Relaxed structures from a DFT study of Fe on Ga's site in GaN (P63mc)

They can include metastable forms and reference structures, such as a clean host or a free molecule. Learned potentials proposed many of the starting structures, and made any amorphous part.

A periodic cell (FeGa35N36, charge -3), relaxed in HSE06 with forces of up to 0.16 eV/Å left:
72
Lattice="9.5516 0 0 4.7758 8.2719 0 0 0 10.3689" pbc="T T T"
N 3.183 1.834 1.947
N 6.363 1.838 1.948
N 9.548 1.831 1.923
N 4.77 4.592 1.945
N 7.953 4.596 1.95
N 11.14 4.596 1.948
N 12.733 7.349 1.947
N 9.551 7.353 1.942
N 6.368 7.345 1.95
Ga 1.564 0.926 2.555
Ga 4.774 0.918 2.58
Ga 7.981 0.93 2.556
Ga 9.546 3.645 2.556
Ga 3.175 3.671 2.577
Ga 6.365 3.672 2.58
Ga 4.772 6.432 2.579
Ga 7.96 6.43 2.581
Ga 11.142 6.431 2.579
N 1.59 0.916 4.531
N 4.776 0.918 4.537
N 7.959 0.918 4.531
N 3.18 3.675 4.535
N 6.364 3.675 4.537
N 9.55 3.674 4.53
N 4.772 6.433 4.534
N 7.962 6.435 4.535
N 11.141 6.435 4.536
Ga 3.18 1.834 5.171
Ga 6.374 1.834 5.175
Ga 9.552 1.836 5.179
Ga 4.773 4.595 5.175
Ga 7.962 4.594 5.17
Ga 11.138 4.594 5.172
Ga 6.367 7.354 5.171
Ga 9.553 7.353 5.181
Ga 12.735 7.358 5.176
N 3.187 1.838 7.122
N 6.369 1.84 7.127
N 9.557 1.839 7.14
N 4.772 4.594 7.129
N 7.952 4.599 7.119
N 11.143 4.598 7.123
N 6.367 7.346 7.12
N 9.553 7.353 7.136
N 12.737 7.355 7.129
Ga 1.602 0.906 7.789
Ga 4.778 0.924 7.777
Ga 7.961 0.921 7.799
Ga 3.177 3.671 7.77
Ga 6.367 3.674 7.772
Ga 9.544 3.687 7.781
Ga 4.775 6.433 7.771
Ga 7.956 6.432 7.778
Ga 11.149 6.433 7.778
N 1.669 0.849 9.711
N 4.786 0.929 9.727
N 7.937 0.911 9.73
N 3.175 3.673 9.721
N 6.36 3.681 9.724
N 9.528 3.771 9.702
N 4.774 6.427 9.722
N 7.962 6.434 9.723
N 11.158 6.437 9.727
Fe 9.605 1.868 10.29
Ga 9.555 7.353 10.349
Ga 3.176 1.825 10.358
Ga 6.392 1.836 10.36
Ga 4.767 4.591 10.356
Ga 7.962 4.597 10.36
Ga 11.125 4.594 10.356
Ga 6.37 7.35 10.362
Ga 12.747 7.379 10.359

A periodic cell (FeGa35N36, charge -3, net moment 4 μB), relaxed in HSE06 with forces of up to 0.12 eV/Å left:
72
Lattice="9.5516 0 0 4.7758 8.2719 0 0 0 10.3689" pbc="T T T"
Fe 9.56 1.836 0.009
N 4.78 4.596 1.949
N 7.964 4.596 1.949
N 6.372 7.353 1.948
N 9.555 7.353 1.948
N 3.184 1.838 1.954
N 6.366 1.838 1.956
N 9.542 1.83 2.047
N 11.145 4.593 1.954
N 12.736 7.349 1.956
Ga 1.582 0.92 2.593
Ga 4.775 0.918 2.587
Ga 7.96 0.916 2.604
Ga 3.185 3.675 2.585
Ga 6.373 3.675 2.585
Ga 9.55 3.662 2.593
Ga 4.78 6.434 2.585
Ga 7.961 6.432 2.583
Ga 11.145 6.429 2.586
N 4.78 0.919 4.542
N 3.189 3.678 4.54
N 6.372 3.676 4.541
N 4.779 6.436 4.541
N 7.965 6.435 4.538
N 11.147 6.435 4.542
N 1.6 0.918 4.556
N 7.958 0.916 4.563
N 9.556 3.681 4.557
Ga 3.19 1.839 5.181
Ga 6.372 1.839 5.187
Ga 9.557 1.839 5.19
Ga 4.782 4.597 5.179
Ga 7.966 4.598 5.181
Ga 11.149 4.597 5.183
Ga 6.375 7.353 5.181
Ga 9.557 7.353 5.183
Ga 12.739 7.352 5.188
N 3.198 1.845 7.128
N 6.372 1.842 7.135
N 9.557 1.837 7.14
N 4.784 4.597 7.132
N 7.961 4.599 7.128
N 11.158 4.6 7.13
N 6.374 7.347 7.127
N 9.558 7.354 7.136
N 12.743 7.352 7.136
Ga 1.604 0.917 7.78
Ga 4.782 0.922 7.78
Ga 7.964 0.919 7.8
Ga 3.191 3.677 7.777
Ga 6.375 3.676 7.777
Ga 9.558 3.681 7.781
Ga 4.783 6.435 7.777
Ga 7.963 6.432 7.779
Ga 11.151 6.433 7.78
N 1.672 0.897 9.695
N 4.782 0.919 9.727
N 7.893 0.881 9.721
N 3.197 3.682 9.729
N 6.375 3.681 9.729
N 9.571 3.751 9.695
N 4.785 6.436 9.728
N 7.966 6.435 9.725
N 11.148 6.436 9.727
Ga 3.191 1.837 10.363
Ga 6.374 1.837 10.365
Ga 4.787 4.6 10.364
Ga 7.984 4.592 10.357
Ga 11.146 4.598 10.363
Ga 6.379 7.372 10.357
Ga 9.557 7.353 10.36
Ga 12.739 7.357 10.365

A periodic cell (FeGa35N36, charge +1), relaxed in HSE06:
72
Lattice="9.5516 0 0 4.7758 8.2719 0 0 0 10.3689" pbc="T T T"
Ga 3.192 1.863 0.013
Ga 6.368 1.863 0.015
Ga 4.785 4.599 0.004
Ga 7.95 4.594 0.012
Ga 11.17 4.587 0.012
Ga 6.363 7.342 0.011
Ga 12.756 7.337 0.014
Ga 9.558 7.354 0.012
N 9.554 1.837 1.827
N 3.191 1.84 1.952
N 6.367 1.841 1.954
N 4.78 4.595 1.955
N 7.959 4.596 1.952
N 11.152 4.595 1.952
N 6.372 7.346 1.951
N 12.74 7.345 1.953
N 9.555 7.352 1.96
Ga 1.607 0.911 2.566
Ga 4.779 0.916 2.601
Ga 7.95 0.91 2.569
Ga 3.191 3.678 2.603
Ga 6.368 3.679 2.603
Ga 9.555 3.689 2.568
Ga 4.78 6.429 2.603
Ga 7.965 6.433 2.601
Ga 11.145 6.432 2.601
N 1.594 0.925 4.518
N 7.972 0.924 4.52
N 9.56 3.673 4.519
N 4.784 0.923 4.552
N 3.192 3.679 4.552
N 6.378 3.68 4.553
N 4.785 6.438 4.552
N 7.968 6.436 4.552
N 11.152 6.436 4.552
Ga 3.188 1.841 5.179
Ga 6.379 1.841 5.181
Ga 9.559 1.84 5.161
Ga 4.784 4.599 5.187
Ga 7.971 4.596 5.183
Ga 11.149 4.595 5.181
Ga 6.375 7.359 5.181
Ga 9.56 7.356 5.189
Ga 12.745 7.358 5.18
N 3.18 1.833 7.143
N 6.376 1.833 7.146
N 9.553 1.835 7.114
N 4.779 4.594 7.14
N 7.97 4.591 7.148
N 11.14 4.59 7.145
N 6.372 7.359 7.146
N 9.555 7.352 7.143
N 12.738 7.357 7.145
Ga 1.583 0.927 7.757
Ga 4.778 0.916 7.772
Ga 7.973 0.923 7.755
Ga 3.189 3.676 7.771
Ga 6.37 3.676 7.773
Ga 9.556 3.659 7.759
Ga 4.78 6.431 7.772
Ga 7.965 6.434 7.775
Ga 11.144 6.433 7.772
N 4.781 0.923 9.735
N 3.196 3.682 9.727
N 6.376 3.681 9.729
N 4.785 6.436 9.729
N 7.968 6.436 9.734
N 11.151 6.433 9.734
N 1.511 0.976 9.762
N 8.048 0.969 9.763
N 9.561 3.576 9.761
Fe 9.551 1.835 10.35

A periodic cell (FeGa35N36, charge +1, net moment 4 μB), relaxed in HSE06 with forces of up to 0.15 eV/Å left:
72
Lattice="9.5516 0 0 4.7758 8.2719 0 0 0 10.3689" pbc="T T T"
Ga 3.195 1.857 0.016
Ga 6.364 1.877 0.018
Ga 4.778 4.593 0.003
Ga 7.959 4.609 0.008
Ga 11.158 4.597 0.012
Ga 6.377 7.336 0.009
Ga 12.764 7.325 0.016
Ga 9.56 7.354 0.012
N 9.559 1.843 1.926
N 3.188 1.836 1.953
N 6.374 1.841 1.953
N 4.775 4.591 1.952
N 7.96 4.599 1.953
N 11.147 4.598 1.953
N 6.371 7.348 1.953
N 9.555 7.351 1.959
N 12.744 7.351 1.952
Ga 1.601 0.909 2.591
Ga 4.781 0.915 2.598
Ga 7.957 0.913 2.594
Ga 3.185 3.676 2.601
Ga 6.369 3.682 2.602
Ga 9.551 3.686 2.589
Ga 4.782 6.426 2.601
Ga 7.964 6.434 2.603
Ga 11.146 6.435 2.599
N 1.601 0.918 4.539
N 4.785 0.922 4.548
N 7.968 0.921 4.54
N 3.187 3.677 4.55
N 6.376 3.681 4.549
N 9.557 3.684 4.537
N 4.785 6.434 4.548
N 11.152 6.438 4.548
N 7.97 6.438 4.551
Ga 3.191 1.84 5.181
Ga 6.375 1.844 5.178
Ga 9.563 1.845 5.16
Ga 4.78 4.596 5.184
Ga 7.966 4.601 5.184
Ga 11.149 4.599 5.182
Ga 6.376 7.352 5.183
Ga 9.56 7.356 5.188
Ga 12.746 7.352 5.178
N 3.185 1.832 7.143
N 6.372 1.838 7.141
N 9.557 1.839 7.119
N 4.775 4.59 7.139
N 7.959 4.596 7.14
N 11.143 4.595 7.143
N 6.369 7.346 7.138
N 12.741 7.35 7.139
N 9.555 7.351 7.144
Ga 1.59 0.911 7.746
Ga 7.971 0.92 7.72
Ga 4.781 0.916 7.767
Ga 3.183 3.674 7.77
Ga 6.369 3.679 7.771
Ga 9.549 3.676 7.754
Ga 4.781 6.427 7.771
Ga 7.963 6.433 7.776
Ga 11.147 6.435 7.77
N 1.566 0.911 9.723
N 4.79 0.922 9.732
N 8.005 0.936 9.718
N 3.182 3.675 9.728
N 6.376 3.687 9.73
N 9.539 3.661 9.725
N 4.789 6.428 9.731
N 7.972 6.441 9.735
N 11.155 6.443 9.732
Fe 9.558 1.839 10.357

A periodic cell (FeGa35N36, charge +2, net moment 1 μB), relaxed in HSE06 with forces of up to 0.13 eV/Å left:
72
Lattice="9.5516 0 0 4.7758 8.2719 0 0 0 10.3689" pbc="T T T"
Ga 3.216 1.882 0.03
Ga 6.355 1.879 0.028
Ga 4.794 4.602 0.011
Ga 7.936 4.604 0.022
Ga 11.2 4.596 0.029
Ga 6.366 7.321 0.022
Ga 12.766 7.314 0.027
Ga 9.564 7.356 0.024
N 9.558 1.835 1.784
N 3.195 1.842 1.96
N 6.37 1.844 1.957
N 4.786 4.596 1.958
N 7.963 4.597 1.951
N 11.158 4.593 1.959
N 6.377 7.345 1.95
N 12.746 7.343 1.957
N 9.562 7.353 1.968
Ga 1.633 0.895 2.574
Ga 4.782 0.914 2.614
Ga 7.924 0.893 2.582
Ga 3.201 3.68 2.616
Ga 6.37 3.681 2.615
Ga 9.556 3.715 2.575
Ga 4.786 6.426 2.614
Ga 7.974 6.436 2.61
Ga 11.147 6.432 2.613
N 1.598 0.925 4.514
N 7.977 0.924 4.518
N 9.564 3.672 4.516
N 4.789 0.923 4.56
N 3.197 3.68 4.559
N 6.384 3.68 4.559
N 4.791 6.439 4.558
N 7.973 6.437 4.556
N 11.158 6.436 4.559
Ga 3.195 1.843 5.183
Ga 6.382 1.844 5.186
Ga 9.563 1.84 5.151
Ga 4.789 4.599 5.191
Ga 7.973 4.598 5.185
Ga 11.157 4.596 5.184
Ga 6.38 7.357 5.183
Ga 9.565 7.356 5.196
Ga 12.751 7.354 5.185
N 9.556 1.834 7.106
N 4.784 4.595 7.143
N 9.561 7.353 7.149
N 3.184 1.834 7.152
N 6.382 1.833 7.157
N 7.975 4.591 7.155
N 11.144 4.589 7.153
N 6.377 7.36 7.152
N 12.743 7.358 7.156
Ga 1.585 0.928 7.729
Ga 7.98 0.924 7.729
Ga 9.56 3.656 7.73
Ga 4.782 0.914 7.772
Ga 3.196 3.678 7.771
Ga 6.372 3.68 7.771
Ga 4.786 6.429 7.77
Ga 7.973 6.436 7.771
Ga 11.147 6.433 7.772
N 4.785 0.922 9.739
N 3.205 3.684 9.729
N 6.384 3.683 9.729
N 4.793 6.439 9.728
N 7.976 6.439 9.735
N 11.155 6.433 9.739
N 1.494 1.014 9.766
N 8.072 0.98 9.795
N 9.586 3.539 9.763
Fe 9.554 1.836 10.353

A periodic cell (FeGa35N36, charge +2, net moment 3 μB), relaxed in HSE06 with forces of up to 0.10 eV/Å left:
72
Lattice="9.5516 0 0 4.7758 8.2719 0 0 0 10.3689" pbc="T T T"
Ga 3.212 1.862 0.017
Ga 6.361 1.881 0.026
Ga 4.788 4.593 0.011
Ga 7.94 4.618 0.026
Ga 11.192 4.608 0.032
Ga 6.38 7.319 0.007
Ga 12.772 7.308 0.022
Ga 9.566 7.355 0.016
N 9.553 1.879 1.846
N 6.373 7.352 1.949
N 3.193 1.843 1.951
N 6.372 1.847 1.956
N 4.779 4.595 1.959
N 7.957 4.608 1.961
N 11.156 4.604 1.962
N 9.561 7.356 1.961
N 12.748 7.356 1.955
Ga 1.641 0.896 2.58
Ga 4.783 0.915 2.606
Ga 7.924 0.903 2.59
Ga 3.194 3.681 2.613
Ga 6.369 3.687 2.613
Ga 9.552 3.735 2.595
Ga 4.787 6.428 2.606
Ga 7.971 6.444 2.608
Ga 11.148 6.442 2.61
N 1.596 0.925 4.521
N 7.979 0.927 4.529
N 9.562 3.679 4.535
N 4.789 0.925 4.553
N 3.193 3.679 4.559
N 6.38 3.682 4.559
N 4.789 6.434 4.55
N 7.972 6.44 4.554
N 11.159 6.439 4.557
Ga 3.197 1.843 5.181
Ga 6.378 1.847 5.182
Ga 9.567 1.845 5.162
Ga 4.786 4.597 5.192
Ga 7.968 4.602 5.187
Ga 11.157 4.6 5.186
Ga 6.377 7.349 5.18
Ga 12.753 7.349 5.179
Ga 9.564 7.358 5.19
N 3.187 1.828 7.147
N 9.566 1.833 7.125
N 4.781 4.586 7.144
N 6.376 7.346 7.139
N 9.562 7.35 7.143
N 12.746 7.351 7.145
N 6.385 1.831 7.152
N 7.973 4.588 7.155
N 11.142 4.588 7.158
Ga 1.6 0.904 7.74
Ga 7.982 0.914 7.72
Ga 9.557 3.661 7.743
Ga 4.787 0.91 7.766
Ga 3.192 3.671 7.772
Ga 6.373 3.676 7.774
Ga 4.787 6.421 7.768
Ga 7.975 6.433 7.77
Ga 11.148 6.434 7.769
N 1.542 0.92 9.748
N 4.797 0.92 9.73
N 3.191 3.674 9.73
N 6.381 3.682 9.731
N 4.793 6.425 9.727
N 7.981 6.437 9.73
N 11.159 6.439 9.732
N 8.044 0.949 9.76
N 9.546 3.621 9.797
Fe 9.569 1.843 10.359

A periodic cell (FeGa35N36, charge +3, net moment 2 μB), relaxed in DD-RSH-CAM with forces of up to 0.23 eV/Å left:
72
Lattice="9.5516 0 0 4.7758 8.2719 0 0 0 10.3689" pbc="T T T"
Ga 3.198 1.864 0.016
Ga 6.358 1.88 0.022
Ga 7.956 4.612 0.004
Ga 11.161 4.599 0.006
Ga 6.378 7.327 0.003
Ga 9.558 7.348 0.004
Ga 12.753 7.313 0.013
N 9.551 1.847 1.942
N 3.185 1.84 1.954
N 6.369 1.841 1.957
N 4.777 4.595 1.953
N 7.96 4.598 1.956
N 11.146 4.596 1.956
N 6.37 7.352 1.953
N 9.554 7.353 1.956
N 12.739 7.352 1.957
Ga 1.601 0.912 2.585
Ga 4.777 0.914 2.59
Ga 7.95 0.912 2.592
Ga 3.188 3.678 2.588
Ga 6.368 3.68 2.59
Ga 9.551 3.688 2.592
Ga 4.781 6.429 2.586
Ga 7.963 6.434 2.586
Ga 11.143 6.433 2.588
N 1.598 0.925 4.541
N 4.782 0.923 4.544
N 7.969 0.924 4.545
N 3.191 3.68 4.544
N 6.376 3.681 4.545
N 9.56 3.68 4.547
N 4.783 6.433 4.542
N 7.965 6.434 4.543
N 11.15 6.433 4.545
Ga 3.199 1.845 5.183
Ga 6.38 1.844 5.183
Ga 9.565 1.843 5.181
Ga 4.792 4.605 5.194
Ga 7.976 4.605 5.194
Ga 11.16 4.604 5.192
Ga 6.382 7.361 5.186
Ga 9.568 7.364 5.191
Ga 12.751 7.358 5.184
N 3.187 1.836 7.137
N 6.37 1.837 7.138
N 9.556 1.835 7.138
N 4.779 4.592 7.139
N 7.964 4.594 7.142
N 11.145 4.592 7.144
N 6.371 7.348 7.132
N 12.739 7.347 7.133
N 9.555 7.351 7.135
Ga 1.599 0.909 7.748
Ga 7.96 0.91 7.73
Ga 4.778 0.914 7.761
Ga 3.188 3.671 7.775
Ga 6.369 3.674 7.775
Ga 9.552 3.673 7.765
Ga 4.779 6.425 7.773
Ga 7.964 6.43 7.775
Ga 11.143 6.428 7.771
N 1.585 0.907 9.722
N 4.785 0.916 9.724
N 7.963 0.907 9.718
N 3.188 3.679 9.73
N 6.376 3.684 9.73
N 9.55 3.677 9.739
N 4.785 6.433 9.727
N 7.972 6.44 9.728
N 11.15 6.44 9.728
Fe 9.558 1.849 10.366
Ga 4.783 4.597 10.367

A periodic cell (FeGa35N36, charge +2, net moment 3 μB), relaxed in DD-RSH-CAM:
72
Lattice="9.5516 0 0 4.7758 8.2719 0 0 0 10.3689" pbc="T T T"
Ga 3.201 1.856 0.011
Ga 6.357 1.877 0.022
Ga 4.785 4.598 0.003
Ga 7.956 4.614 0.007
Ga 11.168 4.598 0.011
Ga 6.383 7.334 0.006
Ga 12.758 7.316 0.02
Ga 9.56 7.354 0.009
N 9.55 1.845 1.942
N 3.185 1.838 1.953
N 6.37 1.842 1.958
N 4.778 4.594 1.954
N 7.96 4.599 1.955
N 11.148 4.595 1.954
N 6.371 7.351 1.954
N 9.557 7.353 1.956
N 12.742 7.351 1.958
Ga 1.608 0.906 2.594
Ga 4.78 0.914 2.598
Ga 7.95 0.91 2.6
Ga 3.19 3.677 2.598
Ga 6.369 3.683 2.599
Ga 9.55 3.691 2.597
Ga 4.783 6.429 2.599
Ga 7.967 6.435 2.597
Ga 11.144 6.433 2.598
N 1.597 0.923 4.545
N 4.782 0.923 4.548
N 7.967 0.923 4.55
N 3.191 3.679 4.549
N 6.375 3.682 4.55
N 9.558 3.68 4.549
N 4.784 6.435 4.55
N 7.967 6.438 4.549
N 11.151 6.436 4.55
Ga 3.192 1.842 5.178
Ga 6.37 1.844 5.175
Ga 9.559 1.839 5.17
Ga 4.781 4.596 5.183
Ga 7.963 4.599 5.178
Ga 11.152 4.596 5.176
Ga 6.374 7.348 5.179
Ga 12.743 7.346 5.175
Ga 9.557 7.354 5.181
N 3.186 1.836 7.14
N 6.369 1.84 7.139
N 9.556 1.836 7.139
N 4.776 4.593 7.141
N 7.962 4.594 7.141
N 11.145 4.593 7.142
N 6.37 7.348 7.137
N 12.739 7.347 7.137
N 9.555 7.351 7.139
Ga 1.603 0.909 7.749
Ga 7.961 0.913 7.723
Ga 9.552 3.678 7.748
Ga 4.782 0.914 7.758
Ga 3.188 3.675 7.768
Ga 6.37 3.679 7.768
Ga 4.781 6.429 7.767
Ga 7.967 6.433 7.767
Ga 11.144 6.433 7.763
N 1.592 0.911 9.723
N 4.79 0.92 9.725
N 7.952 0.912 9.719
N 3.19 3.678 9.73
N 6.377 3.686 9.729
N 9.55 3.682 9.732
N 4.788 6.435 9.729
N 7.975 6.442 9.727
N 11.152 6.442 9.727
Fe 9.57 1.845 10.362

A periodic cell (FeGa35N36, net moment 5 μB), relaxed in DD-RSH-CAM:
72
Lattice="9.5516 0 0 4.7758 8.2719 0 0 0 10.3689" pbc="T T T"
N 3.186 1.836 1.953
N 6.371 1.836 1.953
N 9.554 1.836 1.967
N 4.779 4.594 1.952
N 7.963 4.594 1.952
N 11.146 4.593 1.953
N 6.371 7.351 1.953
N 9.554 7.351 1.951
N 12.738 7.351 1.953
Ga 1.597 0.917 2.596
Ga 4.779 0.917 2.59
Ga 7.96 0.916 2.597
Ga 3.187 3.675 2.591
Ga 6.371 3.675 2.59
Ga 9.555 3.677 2.596
Ga 4.779 6.433 2.591
Ga 7.963 6.433 2.59
Ga 11.146 6.432 2.59
N 4.784 0.921 4.544
N 3.193 3.68 4.544
N 6.376 3.68 4.544
N 4.785 6.436 4.545
N 7.968 6.437 4.544
N 11.151 6.437 4.544
N 1.602 0.921 4.551
N 7.966 0.921 4.551
N 9.56 3.681 4.551
Ga 3.193 1.842 5.182
Ga 6.374 1.842 5.182
Ga 9.559 1.841 5.183
Ga 4.784 4.598 5.183
Ga 7.966 4.599 5.183
Ga 11.153 4.599 5.182
Ga 6.376 7.354 5.183
Ga 9.559 7.356 5.182
Ga 12.743 7.353 5.182
N 3.189 1.838 7.135
N 6.368 1.838 7.135
N 9.554 1.836 7.141
N 4.779 4.594 7.138
N 7.96 4.595 7.136
N 11.149 4.595 7.135
N 6.37 7.348 7.136
N 12.738 7.348 7.135
N 9.554 7.351 7.137
Ga 1.601 0.915 7.77
Ga 4.778 0.917 7.776
Ga 7.956 0.914 7.769
Ga 3.187 3.675 7.775
Ga 6.371 3.675 7.775
Ga 9.555 3.681 7.771
Ga 4.779 6.433 7.775
Ga 7.964 6.433 7.776
Ga 11.146 6.432 7.776
N 1.617 0.914 9.723
N 4.783 0.921 9.73
N 7.949 0.911 9.723
N 3.193 3.68 9.731
N 6.377 3.679 9.73
N 9.561 3.698 9.722
N 4.785 6.438 9.731
N 7.968 6.436 9.729
N 11.151 6.436 9.73
Ga 3.195 1.84 10.366
Ga 6.37 1.84 10.366
Fe 9.557 1.839 10.361
Ga 4.784 4.599 10.366
Ga 7.967 4.603 10.366
Ga 11.152 4.601 10.366
Ga 6.38 7.352 10.366
Ga 9.559 7.355 10.364
Ga 12.739 7.351 10.366

A periodic cell (FeGa35N36, charge -1, net moment 4 μB), relaxed in DD-RSH-CAM:
72
Lattice="9.5516 0 0 4.7758 8.2719 0 0 0 10.3689" pbc="T T T"
N 9.553 7.35 1.948
N 3.184 1.835 1.954
N 6.364 1.835 1.958
N 4.779 4.594 1.952
N 7.963 4.593 1.954
N 11.144 4.592 1.954
N 12.734 7.346 1.956
N 6.371 7.351 1.954
N 9.544 1.829 2.062
Ga 1.58 0.923 2.597
Ga 4.774 0.918 2.585
Ga 7.964 0.918 2.602
Ga 3.184 3.673 2.582
Ga 6.373 3.672 2.584
Ga 9.552 3.659 2.596
Ga 4.778 6.436 2.584
Ga 7.961 6.431 2.582
Ga 11.144 6.428 2.584
N 4.784 0.919 4.542
N 3.196 3.681 4.539
N 6.375 3.68 4.542
N 4.784 6.436 4.542
N 7.969 6.437 4.54
N 11.15 6.437 4.541
N 1.608 0.918 4.563
N 7.957 0.915 4.563
N 9.56 3.688 4.562
Ga 3.195 1.843 5.181
Ga 6.372 1.841 5.186
Ga 9.557 1.839 5.183
Ga 4.785 4.599 5.182
Ga 7.967 4.6 5.184
Ga 11.154 4.6 5.181
Ga 6.377 7.354 5.184
Ga 9.559 7.355 5.183
Ga 12.741 7.353 5.185
N 3.196 1.843 7.126
N 6.364 1.841 7.133
N 9.555 1.837 7.137
N 4.78 4.595 7.136
N 7.955 4.598 7.129
N 11.158 4.598 7.126
N 6.371 7.343 7.13
N 12.739 7.343 7.132
N 9.555 7.351 7.137
Ga 1.605 0.916 7.78
Ga 4.779 0.921 7.784
Ga 7.958 0.914 7.789
Ga 3.188 3.676 7.778
Ga 6.373 3.675 7.779
Ga 9.558 3.685 7.779
Ga 4.78 6.435 7.779
Ga 7.962 6.432 7.785
Ga 11.149 6.431 7.783
N 1.685 0.885 9.689
N 4.783 0.924 9.732
N 7.885 0.875 9.705
N 3.201 3.685 9.732
N 6.378 3.679 9.732
N 9.569 3.771 9.687
N 4.784 6.439 9.732
N 7.966 6.436 9.732
N 11.153 6.434 9.731
Ga 3.188 1.833 10.359
Ga 6.378 1.829 10.362
Fe 9.555 1.838 10.363
Ga 4.79 4.602 10.363
Ga 7.986 4.596 10.358
Ga 11.142 4.598 10.358
Ga 6.382 7.373 10.358
Ga 9.559 7.355 10.355
Ga 12.734 7.364 10.361

A periodic cell (FeGa35N36, charge -3), relaxed in DD-RSH-CAM with forces of up to 0.12 eV/Å left:
72
Lattice="9.5516 0 0 4.7758 8.2719 0 0 0 10.3689" pbc="T T T"
N 3.178 1.833 1.945
N 4.771 4.593 1.946
N 7.953 4.597 1.948
N 11.137 4.592 1.946
N 6.364 7.35 1.946
N 9.549 7.351 1.939
N 6.355 1.835 1.953
N 9.529 1.826 1.978
N 12.729 7.346 1.951
Ga 1.56 0.927 2.567
Ga 4.768 0.915 2.582
Ga 7.965 0.923 2.574
Ga 9.542 3.645 2.569
Ga 3.176 3.67 2.574
Ga 6.365 3.671 2.578
Ga 4.771 6.433 2.579
Ga 7.956 6.433 2.577
Ga 11.14 6.428 2.579
N 1.592 0.918 4.54
N 4.774 0.915 4.539
N 7.948 0.914 4.545
N 3.181 3.677 4.531
N 6.365 3.676 4.535
N 9.549 3.68 4.537
N 4.772 6.43 4.536
N 7.959 6.434 4.532
N 11.14 6.434 4.536
Ga 3.182 1.837 5.169
Ga 6.368 1.836 5.178
Ga 9.546 1.835 5.174
Ga 4.774 4.593 5.175
Ga 7.959 4.596 5.17
Ga 11.14 4.595 5.17
Ga 9.551 7.35 5.179
Ga 6.366 7.352 5.168
Ga 12.734 7.354 5.178
N 3.193 1.839 7.118
N 6.37 1.839 7.129
N 9.556 1.837 7.135
N 4.775 4.594 7.13
N 7.953 4.599 7.118
N 11.15 4.6 7.12
N 6.368 7.345 7.117
N 9.553 7.352 7.135
N 12.738 7.354 7.129
Ga 1.605 0.909 7.773
Ga 4.78 0.922 7.776
Ga 7.961 0.919 7.801
Ga 3.181 3.671 7.767
Ga 6.369 3.673 7.771
Ga 9.55 3.688 7.765
Ga 4.776 6.434 7.77
Ga 7.957 6.431 7.773
Ga 11.15 6.433 7.775
N 1.683 0.857 9.688
N 4.789 0.929 9.727
N 7.924 0.898 9.73
N 3.185 3.676 9.722
N 6.364 3.678 9.725
N 9.543 3.78 9.684
N 4.776 6.436 9.723
N 7.965 6.431 9.721
N 11.154 6.435 9.725
Fe 9.606 1.879 10.297
Ga 9.556 7.356 10.346
Ga 3.187 1.826 10.353
Ga 6.391 1.831 10.363
Ga 4.776 4.598 10.357
Ga 7.965 4.597 10.357
Ga 11.136 4.6 10.354
Ga 6.378 7.354 10.354
Ga 12.738 7.374 10.36

A periodic cell (FeGa35N36, charge -3, net moment 4 μB), relaxed in DD-RSH-CAM:
72
Lattice="9.5516 0 0 4.7758 8.2719 0 0 0 10.3689" pbc="T T T"
N 9.555 7.353 1.946
N 3.185 1.837 1.954
N 6.365 1.837 1.957
N 4.78 4.597 1.952
N 7.965 4.596 1.952
N 11.145 4.594 1.954
N 12.735 7.349 1.957
N 6.372 7.355 1.952
N 9.544 1.831 2.059
Ga 1.58 0.923 2.595
Ga 4.775 0.918 2.587
Ga 7.964 0.919 2.602
Ga 3.185 3.674 2.582
Ga 6.374 3.674 2.583
Ga 9.552 3.659 2.595
Ga 4.779 6.436 2.584
Ga 7.962 6.432 2.583
Ga 11.145 6.429 2.587
N 4.78 0.917 4.544
N 3.191 3.679 4.538
N 6.372 3.677 4.54
N 4.78 6.435 4.541
N 7.966 6.436 4.54
N 11.146 6.436 4.544
N 1.606 0.915 4.56
N 7.952 0.913 4.562
N 9.557 3.687 4.56
Ga 3.193 1.841 5.181
Ga 6.37 1.839 5.187
Ga 9.555 1.838 5.179
Ga 4.782 4.597 5.181
Ga 7.965 4.599 5.183
Ga 11.152 4.598 5.183
Ga 6.375 7.351 5.183
Ga 9.557 7.353 5.187
Ga 12.74 7.351 5.188
N 3.199 1.845 7.126
N 6.369 1.842 7.133
N 9.558 1.838 7.136
N 4.784 4.597 7.136
N 7.959 4.6 7.129
N 11.159 4.6 7.128
N 6.375 7.346 7.129
N 12.741 7.348 7.135
N 9.558 7.354 7.142
Ga 1.607 0.916 7.777
Ga 4.781 0.923 7.785
Ga 7.961 0.917 7.79
Ga 3.19 3.676 7.777
Ga 6.376 3.675 7.778
Ga 9.559 3.684 7.777
Ga 4.782 6.436 7.777
Ga 7.963 6.431 7.784
Ga 11.152 6.431 7.785
N 1.684 0.885 9.685
N 4.782 0.925 9.735
N 7.883 0.874 9.706
N 3.198 3.682 9.731
N 6.376 3.677 9.732
N 9.568 3.77 9.685
N 4.783 6.44 9.731
N 7.963 6.433 9.732
N 11.153 6.432 9.735
Ga 3.186 1.832 10.36
Ga 6.378 1.829 10.363
Fe 9.558 1.837 10.364
Ga 4.788 4.601 10.364
Ga 7.986 4.593 10.357
Ga 11.141 4.596 10.36
Ga 6.382 7.373 10.357
Ga 9.558 7.354 10.355
Ga 12.735 7.364 10.363
